First-principles data

Within r²SCAN+D4, InCuSiS4 [I-4] (+1% biaxial strain parallel to (001)) is found to have an average volume per atom of 21.6 A^3/atom.
Within r²SCAN+D3(BJ), rhombohedral Bi2Se3 [R-3m] is found to have an average volume per atom of 29.0 A^3/atom. As measured, it has a volume of 28.38 Å³/atom (diffraction).
Within LDA, L12 CuAu3 (+1% biaxial strain parallel to (110)) is found to have an average volume per atom of 15.5 A^3/atom. As measured, unstrained CuAu3 (Pm-3m) has a volume of 15.76 Å³/atom (diffraction).
RbCs2AsF6 [Fm-3m] (ε_[110] = -0.8%, uniaxial) was studied in r²SCAN, where its average volume per atom equals 20.9 A^3/atom.
Mg3Sn3S5Te [P3m1] was studied in r²SCAN+SOC, where its average volume per atom equals 28.8 A^3/atom.
Within MS-B86bl, Pd5MgSe [P4/mmm] is found to have an average volume per atom of 15.8 A^3/atom.
Within GGA-PBEsol, LuScCu2O2Te2 [P4mm] is found to have an average volume per atom of 16.9 A^3/atom.
Within PET-OMat-S (machine-learned potential), γ-P3N5 [Imm2] is found to have an average volume per atom of 9.7 A^3/atom. When it is measured, the volume is 9.25 Å³/atom (diffraction).